Relaxed structures from a DFT study of Li on Si's site in ZrSiO4 (I41/amd)

They can include metastable forms and reference structures, such as a clean host or a free molecule. Learned potentials proposed many of the starting structures, and made any amorphous part.

A periodic cell (LiO64Si15Zr16, charge -1), relaxed in HSE06 with forces of up to 0.11 eV/Å left:
96
Lattice="6.6226 -6.6226 5.988 6.6226 6.6226 5.988 -6.6226 -6.6226 5.988" pbc="T T T"
O -1.261 -1.802 2.744
O 1.179 -1.605 2.681
Si -0.022 -1.664 3.782
Zr 3.3 1.653 3.81
O 3.287 -2.871 4.129
O 3.308 -0.452 4.183
O 0.036 -2.887 4.846
O 0 -0.474 4.882
Zr 0.004 -4.962 5.238
Si 3.294 -1.674 5.239
O 4.49 -4.965 5.594
O 2.078 -4.933 5.631
O -4.566 -5.038 5.718
O -2.114 -4.964 5.676
O 4.593 1.668 5.701
O 2.169 1.637 5.819
O 2.097 -1.678 6.347
O 4.515 -1.662 6.296
Si 3.301 -4.988 6.694
Zr 6.621 -1.671 6.671
Si -3.328 -4.972 6.766
Zr 0.003 -1.638 6.785
Si 3.42 1.641 6.813
Zr 6.55 5.011 6.844
O 6.634 -3.622 6.899
O 0.004 -6.159 7.135
O 6.647 0.483 7.142
O 0.013 -3.726 7.179
O 6.636 2.919 7.175
O 5.997 -6.172 7.598
O 3.165 -6.228 7.731
O -3.306 -6.187 7.837
O 3.358 -3.788 7.795
O -3.319 -3.737 7.815
O 3.401 0.417 7.872
O 3.373 2.859 7.876
Zr -3.33 -8.267 8.218
Zr 3.285 -8.305 8.233
Si 0.023 -4.955 8.235
Li 6.923 -4.709 8.22
Zr 3.323 -1.674 8.247
Si 6.635 1.676 8.23
O -1.238 -8.19 8.594
O 1.205 -8.217 8.591
O 5.403 -1.651 8.629
O 7.854 -1.664 8.653
O -1.206 -1.573 8.706
O 1.218 -1.588 8.726
O 5.423 -5.587 8.846
O 1.265 -4.956 9.29
O -1.17 -4.944 9.324
O 5.43 1.659 9.33
O 7.864 1.667 9.287
Zr 3.359 -5.041 9.62
O 7.971 -4.953 9.572
Si -0.015 -8.173 9.653
Si 6.618 -1.674 9.701
Zr 9.952 1.659 9.678
Si -0.003 -1.56 9.814
Zr 3.314 1.63 9.776
O 3.298 -7.101 10.12
O 3.318 -2.905 10.131
O 9.979 -2.859 10.15
O 3.253 -9.526 10.189
O 3.301 -0.465 10.169
O 9.916 -0.426 10.152
O -0.02 -9.424 10.648
O 0.012 -7 10.766
O 6.553 -2.908 10.753
O -0.008 -2.815 10.842
O 6.625 -0.458 10.789
O -0.029 -0.368 10.957
Si 3.314 -8.29 11.231
Zr 6.805 -5.001 11.203
Zr 0.053 -4.918 11.228
Si 3.274 -1.694 11.226
Si 9.922 -1.653 11.222
Zr -0.037 -11.41 11.253
O 4.603 -4.995 11.495
O 2.155 -4.976 11.61
O 4.541 -8.298 12.302
O 2.109 -8.235 12.304
O 2.063 -1.651 12.321
O 4.502 -1.667 12.286
O 8.687 -1.713 12.264
O 11.111 -1.673 12.334
Si 3.41 -4.971 12.638
Zr 6.598 -1.654 12.679
O 6.654 -3.722 13.142
O 6.668 -6.171 13.17
O 3.397 -6.175 13.746
O 3.381 -3.75 13.727
Zr 3.313 -8.278 14.22
Si 6.656 -4.935 14.222
O 5.419 -4.924 15.272
O 7.868 -4.94 15.303

A periodic cell (LiO64Si15Zr16, charge +2, atomic moments summing to 0.9 μB), relaxed in DD-RSH-CAM with forces of up to 0.18 eV/Å left:
96
Lattice="6.6226 -6.6226 5.988 6.6226 6.6226 5.988 -6.6226 -6.6226 5.988" pbc="T T T"
O -1.215 -1.653 2.673
O 1.188 -1.674 2.699
Si -0.024 -1.664 3.78
Zr 3.434 1.604 3.764
O 3.292 -2.874 4.154
O 3.262 -0.449 4.176
O -0.025 -2.87 4.852
O -0.048 -0.435 4.861
Zr -0.003 -4.974 5.235
Si 3.257 -1.673 5.241
O 2.102 1.648 5.615
O -4.532 -4.997 5.668
O -2.108 -4.957 5.7
O 2.106 -4.972 5.692
O 4.524 -5.006 5.681
O 4.515 1.637 5.67
O 2.058 -1.68 6.33
O 4.467 -1.653 6.304
Zr 6.547 -1.688 6.648
Si -3.335 -4.999 6.743
Si 3.293 1.647 6.741
Si 3.328 -4.973 6.757
Zr -0.018 -1.676 6.78
Zr 6.599 4.844 6.756
O 6.585 -3.659 6.929
O -0.014 -6.163 7.137
O -0.018 -3.746 7.177
O 6.62 0.435 7.167
O 6.609 2.83 7.181
O 6.879 -6.153 7.407
O 3.273 0.443 7.812
O 3.292 2.857 7.807
O -3.332 -6.179 7.854
O 3.353 -6.161 7.869
O -3.477 -3.801 7.857
O 3.33 -3.787 7.868
Li 7.884 -3.635 8.11
Zr -3.331 -8.31 8.222
Zr 3.293 -8.3 8.235
Si -0.036 -4.966 8.211
Zr 3.295 -1.649 8.247
Si 6.615 1.614 8.263
O -1.236 -8.202 8.597
O 1.195 -8.198 8.604
O 6.513 -5.84 8.59
O 7.816 -1.823 8.671
O 5.377 -1.673 8.655
O -1.219 -1.634 8.707
O 1.186 -1.632 8.704
O 7.375 -5.05 9.254
O -1.229 -4.961 9.303
O 1.149 -4.975 9.319
O 5.408 1.637 9.336
O 7.831 1.637 9.327
Si -0.024 -8.193 9.657
Zr 3.101 -4.973 9.724
Si 6.58 -1.716 9.727
Zr 9.929 1.649 9.749
Si -0.011 -1.609 9.802
Zr 3.303 1.647 9.75
O 3.296 -9.483 10.15
O 9.914 -0.47 10.139
O 3.303 -7.059 10.165
O 3.269 -2.891 10.162
O 9.929 -2.905 10.155
O 3.292 -0.46 10.156
O -0.028 -9.427 10.666
O -0.041 -7.016 10.767
O 6.554 -2.956 10.789
O -0.019 -2.874 10.835
O 6.626 -0.497 10.796
O -0.012 -0.44 10.941
Si 3.294 -8.281 11.239
Si 3.283 -1.67 11.231
Si 9.92 -1.682 11.224
Zr -0.014 -11.415 11.253
Zr -0.019 -4.979 11.284
Zr 6.634 -4.984 11.443
O 4.514 -4.979 11.541
O 2.084 -4.972 11.651
O 2.087 -8.274 12.313
O 4.501 -8.298 12.334
O 2.082 -1.671 12.327
O 4.501 -1.665 12.289
O 8.708 -1.675 12.291
O 11.125 -1.664 12.317
Si 3.332 -4.97 12.691
Zr 6.601 -1.632 12.696
O 6.613 -6.16 13.215
O 6.619 -3.758 13.192
O 3.337 -6.173 13.775
O 3.339 -3.77 13.769
Zr 3.328 -8.231 14.227
Si 6.615 -4.948 14.299
O 5.391 -4.945 15.332
O 7.834 -4.938 15.335

A periodic cell (LiO64Si15Zr16, charge +1), relaxed in DD-RSH-CAM with forces of up to 0.23 eV/Å left:
96
Lattice="6.6226 -6.6226 5.988 6.6226 6.6226 5.988 -6.6226 -6.6226 5.988" pbc="T T T"
O 1.199 -1.671 2.706
O -1.224 -1.648 2.678
Si -0.023 -1.63 3.77
Zr 3.353 1.59 3.75
O 3.294 -2.88 4.153
O 3.277 -0.46 4.174
O -0.02 -2.855 4.839
O -0.057 -0.442 4.889
Zr -0.005 -4.959 5.23
Si 3.263 -1.679 5.239
O 2.105 1.652 5.645
O -4.514 -4.984 5.654
O 2.095 -4.968 5.69
O 4.507 -4.996 5.679
O -2.104 -4.946 5.699
O 4.505 1.642 5.664
O 2.065 -1.678 6.328
O 4.467 -1.654 6.307
Zr 6.559 -1.675 6.648
Si -3.332 -4.993 6.743
Si 3.315 -4.971 6.755
Zr -0.021 -1.665 6.77
Si 3.305 1.653 6.75
Zr 6.616 4.941 6.773
O 6.587 -3.619 6.954
O -0.024 -6.163 7.142
O -0.027 -3.743 7.172
O 6.616 0.459 7.162
O 6.609 2.863 7.18
O 6.842 -6.172 7.283
O -3.307 -6.186 7.835
O -3.493 -3.795 7.848
O 3.285 0.446 7.817
O 3.301 2.864 7.813
O 3.324 -6.158 7.866
O 3.317 -3.783 7.864
Zr -3.334 -8.304 8.218
Zr 3.303 -8.291 8.23
Si -0.064 -4.963 8.215
Li 7.813 -3.69 8.203
Zr 3.297 -1.645 8.248
Si 6.618 1.646 8.253
O -1.233 -8.221 8.6
O 1.198 -8.206 8.609
O 6.504 -5.79 8.566
O 7.816 -1.801 8.672
O -1.223 -1.636 8.699
O 1.187 -1.633 8.694
O 5.372 -1.649 8.659
O 7.569 -5.143 9.311
O 1.131 -4.963 9.318
O -1.264 -4.949 9.297
O 5.412 1.649 9.334
O 7.835 1.647 9.32
Si -0.022 -8.206 9.667
Zr 3.094 -4.972 9.72
Si 6.578 -1.699 9.725
Zr 9.941 1.647 9.741
Si -0.012 -1.612 9.79
Zr 3.294 1.653 9.752
O 3.296 -9.475 10.148
O 9.912 -0.47 10.135
O 3.301 -7.055 10.162
O 3.276 -2.888 10.155
O 9.915 -2.902 10.152
O 3.294 -0.456 10.158
O -0.023 -9.433 10.684
O -0.044 -7.014 10.763
O -0.016 -2.863 10.83
O 6.55 -2.948 10.772
O 6.627 -0.486 10.8
O -0.007 -0.434 10.914
Si 3.295 -8.274 11.236
Si 3.291 -1.67 11.226
Si 9.92 -1.68 11.222
Zr -0.012 -11.455 11.342
Zr -0.038 -4.953 11.284
Zr 6.662 -4.995 11.386
O 4.517 -4.978 11.527
O 2.087 -4.967 11.643
O 2.088 -8.256 12.307
O 4.498 -8.301 12.332
O 2.097 -1.68 12.323
O 4.51 -1.667 12.283
O 8.705 -1.675 12.288
O 11.121 -1.654 12.314
Si 3.339 -4.97 12.68
Zr 6.603 -1.641 12.702
O 6.616 -6.156 13.206
O 6.623 -3.759 13.18
O 3.338 -6.174 13.766
O 3.347 -3.77 13.762
Zr 3.318 -8.241 14.222
Si 6.618 -4.946 14.297
O 5.39 -4.951 15.33
O 7.84 -4.941 15.332

A periodic cell (LiO64Si15Zr16, atomic moments summing to 0.9 μB), relaxed in DD-RSH-CAM with forces of up to 0.22 eV/Å left:
96
Lattice="6.6226 -6.6226 5.988 6.6226 6.6226 5.988 -6.6226 -6.6226 5.988" pbc="T T T"
O -1.238 -1.728 2.68
O 1.18 -1.631 2.665
Si -0.026 -1.632 3.75
Zr 3.239 1.622 3.84
O 3.282 -2.876 4.143
O 3.286 -0.466 4.192
O 0.006 -2.849 4.83
O -0.05 -0.436 4.847
Zr 0 -4.952 5.245
Si 3.273 -1.684 5.243
O 4.484 -4.966 5.643
O -4.539 -5.031 5.682
O 2.084 -4.956 5.687
O -2.12 -4.946 5.708
O 4.546 1.646 5.719
O 2.157 1.633 5.84
O 2.08 -1.675 6.338
O 4.478 -1.671 6.31
Si 3.308 -4.968 6.743
Zr 6.577 -1.698 6.65
Zr 6.601 4.893 6.74
Si -3.346 -4.989 6.768
Zr -0.016 -1.647 6.754
Si 3.393 1.645 6.844
O 6.636 -3.635 6.919
O -0.029 -6.159 7.143
O 6.428 -6.209 7.145
O -0.029 -3.74 7.169
O 6.625 0.437 7.174
O 6.618 2.843 7.175
O -3.332 -6.187 7.846
O 3.294 -6.168 7.839
O -3.483 -3.761 7.825
O 3.327 -3.787 7.86
O 3.376 0.429 7.891
O 3.367 2.865 7.887
Zr -3.335 -8.275 8.224
Zr 3.305 -8.292 8.242
Si -0.073 -4.957 8.225
O 5.939 -5.787 8.28
Li 7.767 -3.785 8.26
Zr 3.31 -1.657 8.259
Si 6.628 1.63 8.254
O -1.234 -8.216 8.6
O 1.2 -8.21 8.609
O 7.822 -1.8 8.678
O 5.384 -1.663 8.659
O -1.216 -1.642 8.679
O 1.199 -1.649 8.682
O 1.15 -4.966 9.307
O -1.25 -4.947 9.317
O 7.85 1.65 9.311
O 5.432 1.65 9.352
O 7.882 -4.932 9.609
Si -0.021 -8.21 9.661
Zr 3.116 -4.979 9.72
Si 6.587 -1.681 9.729
Zr 9.948 1.656 9.711
Si -0.007 -1.629 9.766
Zr 3.305 1.645 9.789
O 3.31 -7.065 10.146
O 9.912 -0.446 10.138
O 3.274 -9.486 10.183
O 3.277 -2.888 10.155
O 9.954 -2.867 10.165
O 3.297 -0.463 10.174
O -0.029 -9.44 10.669
O -0.027 -7.028 10.764
O -0.011 -2.874 10.817
O 6.53 -2.895 10.804
O 6.633 -0.461 10.795
O -0.004 -0.45 10.872
Si 3.296 -8.268 11.24
Si 3.287 -1.675 11.234
Si 9.923 -1.656 11.225
Zr -0.026 -11.468 11.291
Zr -0.032 -4.977 11.258
Zr 6.799 -4.971 11.296
O 4.532 -4.974 11.488
O 2.102 -4.973 11.635
O 4.505 -8.293 12.322
O 2.092 -8.227 12.308
O 2.084 -1.678 12.318
O 4.5 -1.657 12.295
O 8.71 -1.671 12.292
O 11.12 -1.656 12.317
Si 3.375 -4.968 12.658
Zr 6.598 -1.649 12.7
O 6.637 -6.173 13.189
O 6.642 -3.744 13.174
O 3.358 -3.762 13.744
O 3.361 -6.171 13.752
Zr 3.318 -8.256 14.224
Si 6.639 -4.952 14.258
O 5.409 -4.953 15.302
O 7.852 -4.95 15.318

A periodic cell (LiO64Si15Zr16, charge -1, atomic moments summing to 1.7 μB), relaxed in DD-RSH-CAM with forces of up to 0.15 eV/Å left:
96
Lattice="6.6226 -6.6226 5.988 6.6226 6.6226 5.988 -6.6226 -6.6226 5.988" pbc="T T T"
O 1.205 -1.663 2.668
O -1.207 -1.644 2.661
Si -0.003 -1.654 3.742
Zr 3.225 1.651 3.79
O 3.303 -2.869 4.163
O 3.313 -0.461 4.169
O 0 -2.864 4.818
O -0.039 -0.451 4.821
Zr 0.003 -4.966 5.249
Si 3.299 -1.663 5.241
O -4.505 -4.966 5.641
O 4.503 -4.966 5.644
O -2.1 -4.962 5.681
O 2.099 -4.963 5.678
O 4.541 1.655 5.703
O 2.128 1.658 5.799
O 2.09 -1.652 6.32
O 4.503 -1.654 6.312
Si -3.325 -4.966 6.749
Si 3.321 -4.965 6.747
Zr 6.621 -1.735 6.683
Zr 6.619 4.853 6.718
Zr -0.007 -1.643 6.751
Si 3.362 1.655 6.804
O 6.631 -6.334 6.937
O 6.627 -3.675 6.914
O -0.008 -6.16 7.141
O -0.008 -3.744 7.164
O 6.618 0.424 7.164
O 6.62 2.825 7.185
O -3.342 -6.189 7.802
O 3.316 -6.18 7.816
O -3.332 -3.752 7.813
O 3.311 -3.76 7.827
O 3.357 0.441 7.866
O 3.366 2.871 7.865
Zr -3.321 -8.268 8.23
Zr 3.314 -8.273 8.23
Si -0.028 -4.96 8.232
Li 6.791 -4.856 8.193
Zr 3.32 -1.661 8.239
Si 6.626 1.607 8.251
O -1.215 -8.222 8.602
O 1.218 -8.212 8.609
O 1.211 -1.653 8.669
O 5.401 -1.683 8.653
O 7.836 -1.674 8.654
O -1.209 -1.643 8.667
O -1.216 -4.969 9.314
O 1.192 -4.967 9.3
O 5.346 -4.996 9.348
O 5.425 1.637 9.338
O 7.836 1.637 9.325
O 7.917 -5.001 9.545
Si -0.002 -8.211 9.662
Si 6.618 -1.671 9.711
Si 0 -1.639 9.745
Zr 9.944 1.652 9.737
Zr 3.227 -4.969 9.773
Zr 3.31 1.653 9.765
O 3.318 -9.475 10.155
O 3.325 -7.063 10.156
O 3.309 -2.876 10.154
O 9.941 -2.859 10.154
O 3.308 -0.459 10.165
O 9.933 -0.446 10.158
O -0.006 -9.446 10.665
O -0.001 -7.04 10.77
O -0.003 -2.874 10.804
O 6.586 -2.874 10.792
O 6.625 -0.459 10.794
O 0.004 -0.434 10.824
Zr -0.004 -11.461 11.235
Si 3.321 -8.273 11.233
Zr -0.028 -4.993 11.23
Zr 6.718 -4.969 11.208
Si 3.306 -1.669 11.231
Si 9.933 -1.658 11.227
O 2.084 -4.969 11.667
O 4.507 -4.967 11.66
O 2.112 -8.26 12.294
O 4.524 -8.278 12.314
O 2.102 -1.704 12.305
O 4.516 -1.659 12.296
O 8.721 -1.665 12.294
O 11.133 -1.684 12.308
Si 3.314 -4.969 12.736
Zr 6.616 -1.654 12.696
O 6.634 -6.176 13.161
O 6.635 -3.735 13.152
O 3.303 -6.18 13.812
O 3.3 -3.759 13.812
Zr 3.297 -8.291 14.227
Si 6.632 -4.95 14.219
O 5.409 -4.949 15.279
O 7.849 -4.945 15.284

A periodic cell (LiO64Si15Zr16, charge -2, atomic moments summing to 0.8 μB), relaxed in DD-RSH-CAM with forces of up to 0.19 eV/Å left:
96
Lattice="6.6226 -6.6226 5.988 6.6226 6.6226 5.988 -6.6226 -6.6226 5.988" pbc="T T T"
O -1.202 -1.681 2.668
O 1.217 -1.678 2.666
Si 0.008 -1.671 3.74
Zr 3.216 1.642 3.808
O 3.327 -2.889 4.188
O 3.318 -0.482 4.173
O 0.011 -2.892 4.809
O 0.007 -0.496 4.844
Zr 0.009 -4.977 5.254
Si 3.315 -1.677 5.254
O -4.511 -5.019 5.671
O -2.102 -4.976 5.682
O 2.124 -4.977 5.683
O 4.535 -5.024 5.673
O 4.557 1.64 5.706
O 2.131 1.639 5.776
O 2.109 -1.673 6.33
O 4.519 -1.658 6.321
Zr 6.634 -1.754 6.695
Zr 0.008 -1.649 6.742
Zr 6.633 4.875 6.701
Si -3.316 -4.985 6.763
Si 3.338 -4.986 6.763
Si 3.36 1.64 6.788
O 6.64 -3.682 6.914
O 6.629 -6.266 7.105
O 0.01 -6.175 7.146
O 0.01 -3.767 7.16
O 6.632 0.423 7.171
O 6.631 2.842 7.188
O -3.324 -6.208 7.813
O 3.344 -6.207 7.816
O -3.315 -3.762 7.812
O 3.336 -3.762 7.811
O 3.357 0.426 7.861
O 3.364 2.857 7.856
Zr -3.31 -8.282 8.247
Zr 3.326 -8.282 8.249
Si 0.009 -4.976 8.248
Zr 3.336 -1.687 8.249
Si 6.632 1.614 8.247
Li 6.625 -4.825 8.283
O -1.208 -8.239 8.617
O 1.226 -8.236 8.618
O -1.205 -1.68 8.657
O 1.222 -1.68 8.656
O 5.415 -1.685 8.668
O 7.849 -1.684 8.669
O -1.2 -4.985 9.314
O 1.218 -4.984 9.313
O 5.425 1.636 9.331
O 7.838 1.636 9.332
O 5.334 -4.974 9.511
O 7.929 -4.981 9.51
Si 0.009 -8.242 9.674
Si 0.009 -1.667 9.727
Si 6.632 -1.67 9.726
Zr 3.314 1.637 9.749
Zr 9.949 1.636 9.749
Zr 3.424 -4.98 9.8
O 3.313 -9.511 10.175
O 3.323 -7.102 10.163
O 3.302 -2.865 10.165
O 9.959 -2.865 10.166
O 3.32 -0.456 10.171
O 9.944 -0.457 10.171
O 0.007 -9.481 10.67
O 0.008 -7.07 10.778
O 0.008 -2.889 10.802
O 6.632 -2.841 10.836
O 0.007 -0.471 10.795
O 6.632 -0.448 10.796
Zr 6.632 -4.98 11.12
Si 3.326 -8.299 11.242
Zr 0.009 -5.009 11.216
Si 3.315 -1.666 11.237
Si 9.948 -1.666 11.238
Zr 0.013 -11.516 11.251
O 2.084 -4.982 11.695
O 4.511 -4.983 11.766
O 2.122 -8.28 12.308
O 4.532 -8.296 12.317
O 2.103 -1.671 12.309
O 4.517 -1.667 12.311
O 8.746 -1.666 12.312
O 11.16 -1.67 12.309
Zr 6.631 -1.679 12.705
Si 3.282 -4.983 12.777
O 6.632 -6.204 13.175
O 6.634 -3.741 13.174
O 3.283 -6.195 13.85
O 3.276 -3.766 13.845
Zr 3.303 -8.31 14.235
Si 6.632 -4.97 14.217
O 5.41 -4.971 15.288
O 7.853 -4.971 15.288

A periodic cell (LiO64Si15Zr16, charge -3), relaxed in DD-RSH-CAM with forces of up to 0.12 eV/Å left:
96
Lattice="6.6226 -6.6226 5.988 6.6226 6.6226 5.988 -6.6226 -6.6226 5.988" pbc="T T T"
O -1.221 -1.649 2.678
O 1.222 -1.648 2.677
Si 0.001 -1.654 3.729
Zr 3.21 1.655 3.798
O 3.31 -2.867 4.17
O 3.32 -0.462 4.166
O 0 -2.875 4.8
O 0 -0.483 4.84
Zr 0.002 -4.967 5.24
Si 3.308 -1.66 5.24
O -4.484 -4.968 5.639
O 4.486 -4.967 5.64
O -2.092 -4.967 5.679
O 2.093 -4.968 5.68
O 4.539 1.656 5.696
O 2.116 1.655 5.77
O 2.1 -1.658 6.309
O 4.507 -1.647 6.314
Zr 6.623 -1.758 6.681
Zr 0.001 -1.639 6.725
Zr 6.623 5.069 6.684
Si -3.313 -4.968 6.75
Si 3.314 -4.967 6.751
Si 3.346 1.655 6.78
O 6.623 -6.267 6.962
O 6.625 -3.668 6.962
O 0 -6.173 7.147
O 0 -3.762 7.146
O 6.622 0.443 7.167
O 6.623 2.867 7.167
O -3.32 -6.189 7.802
O 3.32 -6.188 7.802
O -3.32 -3.747 7.802
O 3.321 -3.746 7.802
O 3.349 0.439 7.848
O 3.35 2.872 7.847
Zr -3.328 -8.263 8.233
Zr 3.328 -8.262 8.233
Si 0.001 -4.967 8.242
Li 6.625 -4.96 8.234
Zr 3.328 -1.673 8.232
Si 6.622 1.655 8.226
O -1.216 -8.241 8.621
O 1.217 -8.24 8.622
O -1.216 -1.695 8.62
O 1.217 -1.695 8.621
O 5.402 -1.665 8.666
O 7.843 -1.665 8.665
O -1.213 -4.968 9.3
O 1.214 -4.967 9.3
O 5.416 1.655 9.322
O 7.829 1.655 9.321
O 5.324 -4.967 9.506
O 7.923 -4.967 9.506
Si 0.001 -8.244 9.689
Si 0 -1.692 9.688
Si 6.623 -1.659 9.717
Zr 3.294 1.656 9.743
Zr 9.951 1.655 9.745
Zr 3.414 -4.967 9.784
O 3.313 -9.49 10.158
O 3.305 -7.084 10.155
O 9.941 -2.851 10.154
O 3.304 -2.85 10.154
O 3.314 -0.445 10.158
O 9.933 -0.445 10.158
O 0.001 -9.474 10.698
O 0.002 -0.463 10.698
O 0.002 -7.051 10.773
O 0 -2.883 10.772
O 6.623 -2.83 10.828
O 6.623 -0.437 10.788
Zr 6.622 -4.969 11.11
Si 3.315 -8.282 11.228
Zr -0.001 -4.967 11.225
Si 3.315 -1.652 11.228
Si 9.931 -1.653 11.228
Zr 0 -11.592 11.347
O 2.083 -4.968 11.684
O 4.505 -4.967 11.757
O 2.117 -8.271 12.302
O 4.523 -8.28 12.298
O 2.117 -1.664 12.302
O 4.523 -1.654 12.297
O 8.723 -1.655 12.297
O 11.129 -1.664 12.301
Zr 6.624 -1.673 12.713
Si 3.276 -4.967 12.767
O 6.622 -6.2 13.172
O 6.623 -3.735 13.172
O 3.272 -6.183 13.835
O 3.273 -3.752 13.835
Zr 3.296 -8.295 14.222
Si 6.623 -4.968 14.222
O 5.39 -4.968 15.272
O 7.855 -4.967 15.272

A periodic cell (LiO64Si15Zr16, charge -2, atomic moments summing to 0.9 μB), relaxed in DD-RSH-CAM with forces of up to 0.20 eV/Å left:
96
Lattice="6.6226 -6.6226 5.988 6.6226 6.6226 5.988 -6.6226 -6.6226 5.988" pbc="T T T"
O -1.205 -1.666 2.665
O 1.206 -1.665 2.665
Si 0.001 -1.667 3.744
Zr 3.208 1.652 3.793
O 3.305 -2.868 4.172
O 3.31 -0.463 4.165
O 0 -2.886 4.808
O 0 -0.49 4.844
Si 3.303 -1.66 5.245
Zr 0.001 -4.966 5.253
O -4.502 -4.964 5.633
O 4.505 -4.964 5.634
O -2.101 -4.963 5.677
O 2.103 -4.964 5.678
O 4.548 1.656 5.699
O 2.121 1.656 5.758
O 2.099 -1.659 6.327
O 4.511 -1.647 6.308
Si -3.326 -4.966 6.746
Si 3.328 -4.965 6.746
Zr 6.623 -1.733 6.683
Zr 0.001 -1.632 6.746
Zr 6.623 4.858 6.726
Si 3.347 1.654 6.777
O 6.627 -6.332 6.925
O 6.626 -3.673 6.907
O 0.001 -6.159 7.141
O 0.001 -3.746 7.163
O 6.623 0.422 7.165
O 6.623 2.832 7.189
O -3.336 -6.192 7.792
O 3.337 -6.192 7.793
O -3.324 -3.749 7.804
O 3.327 -3.748 7.804
O 3.351 2.869 7.848
O 3.343 0.44 7.85
Zr -3.319 -8.267 8.236
Zr 3.32 -8.266 8.235
Si 0.001 -4.959 8.243
Li 6.623 -4.85 8.243
Zr 3.326 -1.67 8.24
Si 6.623 1.606 8.246
O -1.218 -8.22 8.608
O 1.221 -8.219 8.609
O 5.407 -1.67 8.655
O 7.839 -1.669 8.654
O -1.211 -1.647 8.671
O 1.212 -1.646 8.671
O -1.208 -4.969 9.308
O 1.21 -4.967 9.309
O 5.417 1.636 9.327
O 7.83 1.637 9.326
O 5.333 -4.993 9.485
O 7.914 -4.993 9.484
Si 0.001 -8.214 9.66
Si 6.624 -1.659 9.714
Si 0.001 -1.637 9.744
Zr 3.306 1.656 9.741
Zr 9.942 1.656 9.743
Zr 3.416 -4.97 9.781
O 3.306 -2.854 10.15
O 9.94 -2.854 10.15
O 3.319 -9.49 10.16
O 3.315 -7.085 10.154
O 3.309 -0.445 10.167
O 9.938 -0.445 10.167
O 0.001 -9.451 10.662
O 0.002 -7.047 10.768
O 0 -2.865 10.809
O 6.623 -2.836 10.816
O 0.001 -0.431 10.82
O 6.624 -0.441 10.789
Zr 6.624 -4.974 11.105
Zr 0.001 -11.466 11.235
Si 3.322 -8.282 11.233
Zr 0 -4.996 11.208
Si 3.308 -1.66 11.229
Si 9.939 -1.66 11.229
O 2.075 -4.968 11.688
O 4.502 -4.965 11.746
O 2.113 -8.27 12.296
O 4.525 -8.281 12.315
O 2.105 -1.695 12.305
O 4.515 -1.655 12.299
O 8.732 -1.655 12.299
O 11.142 -1.693 12.304
Zr 6.624 -1.666 12.698
Si 3.277 -4.969 12.765
O 6.623 -6.188 13.167
O 6.624 -3.722 13.159
O 3.279 -6.183 13.838
O 3.273 -3.754 13.837
Zr 3.298 -8.293 14.229
Si 6.624 -4.95 14.202
O 5.405 -4.949 15.275
O 7.842 -4.948 15.275

A periodic cell (LiO64Si15Zr16, charge -1), relaxed in DD-RSH-CAM with forces of up to 0.19 eV/Å left:
96
Lattice="6.6226 -6.6226 5.988 6.6226 6.6226 5.988 -6.6226 -6.6226 5.988" pbc="T T T"
O -1.254 -1.798 2.744
O 1.173 -1.618 2.68
Si -0.02 -1.664 3.781
Zr 3.3 1.658 3.813
O 3.293 -2.861 4.131
O 3.308 -0.456 4.182
O 0.028 -2.879 4.848
O 0.006 -0.479 4.88
Zr 0.007 -4.962 5.238
Si 3.298 -1.67 5.239
O 4.486 -4.96 5.597
O 2.088 -4.939 5.629
O -4.552 -5.031 5.711
O -2.121 -4.966 5.677
O 4.581 1.673 5.706
O 2.166 1.636 5.823
O 2.105 -1.673 6.345
O 4.513 -1.66 6.295
Si 3.302 -4.987 6.697
Zr 6.624 -1.672 6.666
Si -3.327 -4.971 6.766
Zr 0.006 -1.639 6.783
Si 3.411 1.643 6.814
Zr 6.548 5.005 6.841
O 6.645 -3.622 6.887
O 0.004 -6.151 7.133
O 6.642 0.493 7.142
O 0.013 -3.735 7.175
O 6.633 2.91 7.178
O 5.997 -6.171 7.602
O 3.169 -6.222 7.734
O -3.313 -6.179 7.838
O 3.348 -3.794 7.797
O -3.316 -3.745 7.816
O 3.399 0.427 7.873
O 3.368 2.853 7.876
Zr -3.323 -8.268 8.219
Zr 3.288 -8.303 8.232
Si 0.023 -4.955 8.234
Li 6.913 -4.709 8.225
Zr 3.323 -1.67 8.244
Si 6.634 1.676 8.232
O -1.226 -8.193 8.593
O 1.198 -8.223 8.591
O 5.412 -1.657 8.629
O 7.845 -1.661 8.649
O -1.199 -1.588 8.704
O 1.211 -1.598 8.724
O 5.424 -5.594 8.844
O 1.258 -4.958 9.287
O -1.162 -4.949 9.323
O 5.438 1.66 9.333
O 7.855 1.668 9.29
Zr 3.352 -5.04 9.62
O 7.972 -4.945 9.583
Si -0.012 -8.181 9.654
Si 6.62 -1.673 9.701
Zr 9.951 1.661 9.682
Si -0.002 -1.573 9.811
Zr 3.311 1.638 9.773
O 3.299 -7.105 10.12
O 3.319 -2.886 10.128
O 9.924 -0.434 10.149
O 3.264 -9.515 10.19
O 9.971 -2.85 10.15
O 3.304 -0.468 10.168
O -0.019 -9.426 10.645
O 0.018 -7.01 10.761
O 6.56 -2.897 10.758
O -0.005 -2.815 10.847
O 6.624 -0.465 10.788
O -0.025 -0.386 10.95
Zr -0.035 -11.411 11.249
Si 3.316 -8.287 11.232
Zr 6.804 -4.999 11.208
Zr 0.042 -4.925 11.225
Si 3.28 -1.688 11.228
Si 9.925 -1.651 11.221
O 4.583 -4.993 11.501
O 2.154 -4.973 11.605
O 4.534 -8.289 12.303
O 2.117 -8.241 12.303
O 4.5 -1.662 12.287
O 8.697 -1.703 12.264
O 11.106 -1.671 12.333
O 2.08 -1.65 12.325
Si 3.397 -4.97 12.64
Zr 6.605 -1.655 12.679
O 6.652 -3.734 13.139
O 6.661 -6.165 13.171
O 3.38 -6.166 13.748
O 3.37 -3.758 13.729
Zr 3.312 -8.278 14.221
Si 6.654 -4.936 14.222
O 5.424 -4.929 15.271
O 7.856 -4.94 15.305
